Compound & Symmetry & experiment & Functional & Result \\
\hline
Si$_2$Zr & Cmcm & a = 3.706, b = 14.735, c = 3.672 Å (diffraction, on the paper's own axes) & PBE & lattice constant a 3.702 Å; lattice constant b 14.828 Å; lattice constant c 3.676 Å \\
FeGe$_2$ & I4/mcm & a = 5.908, c = 4.957 Å (C16) & revPBE+D3 & lattice constant a 5.811 Å; lattice constant c 4.860 Å \\